| Crystal | Symmetry | System | measured | Method | Remark | EA [eV] |
|---|---|---|---|---|---|---|
| bronze-phase titania | - | (100) facet, 11.5 Å thick film | TiO2 (phase not stated): electron affinity = 4.1 eV (from conduction band minimum versus vacuum) | PBEsol+U | - | 4.03 |
| cesium hexafluoroarsenate (CsAsF6) | R-3 | (11-20) facet, 11.1 Å thick film | - | r2SCAN | - | 3.17 |
| indium monotelluride (InTe) | - | atomically thin sheet | - | PBE | - | 3.87 |
| ordered InP0.5Sb0.5 | R3m | (11-20) facet, 4.4 Å thick film | - | PBE | - | 3.66 |
| 4H-germanium | - | (0001) facet, H-passivated thin film, t = 13.4 Å | - | r2SCAN | - | 3.89 |
| OPYZn | R-3m | (11-20) facet, 5.8 Å thick film | - | PBE | - | 2.78 |
| ilmenite cadmium metastannate | - | (11-20) facet, 5.5 Å thick film | - | PBEsol | - | 5.32 |
| TiGeO4 | Cmmm | (010) surface, 6.4 Å film | - | PBEsol | - | 6.06 |
| Ga3AsN2 | Cmc21 | (110) surface, 10.3 Å film | - | LDA | - | 4.37 |
| HSi3 | - | atomically thin sheet, F substitution at the outermost H sites | - | HSE06 | - | 5.57 |
| sodium nitrite (NaNO2) | Imm2 | (100) facet, 5.3 Å thick film | - | HSE06@PBE | - | 2.33 |
| cadmium selenide (CdSe) | - | (10-10) thin film, around 15 Å in thickness | - | HSE06 | - | 4.26 |
| zinc-blende indium(III) antimonide | - | (110) facet, 13.9 Å thick film | electron affinity = 4.59 eV (single crystal, (110) face, photoelectric threshold minus gap) | revTPSS | - | 3.93 |
| Sb2SeTe2 | - | neutral Sb vacancy (next to 6 Te) in a sheet, 35-atom cell | - | HSE06 | doubtful | 5.72 |
| altaite (lead(II) telluride) | - | (001) facet, 9.8 Å thick film | PbTe (Fm-3m): electron affinity = 4.6 eV (photoemission) | r2SCAN | - | 3.63 |
| AsIn3PSb | P3m1 | (11-20) facet, 4.4 Å thick film | - | HSEsol | - | 3.53 |
| SnSiO4 | Cmmm | (010) surface, 6.4 Å film | - | PBEsol | - | 5.94 |
| Sb4SeTe5 | - | neutral Te vacancy (site 2 of 3) in a sheet, 20-atom cell | - | r2SCAN | doubtful | 4.44 |
| ordered GaTe0.5Se0.5 | R3m | atomically thin sheet, 3L | - | PBE+D3(BJ) | doubtful | 4.73 |
| w-BN | P63mc | (11-20) surface, 7.6 Å film | BN (cubic, F-43m): electron affinity = -0.3 eV | PBE | - | 2.64 |
| GeSSe | P3m1 | atomically thin sheet, 1L nanosheet | - | r2SCAN+D3(BJ) | doubtful | 5.87 |
| Ga5As4Sb | Imm2 | (100) surface, 4.1 Å film | - | PBEsol | - | 3.80 |
| BiSSbTe2 | - | atomically thin sheet | - | HSE06 | - | 4.35 |
| BIn2PSb2 | P3m1 | (11-20) facet, 8.4 Å thick film | - | PBE | - | 4.23 |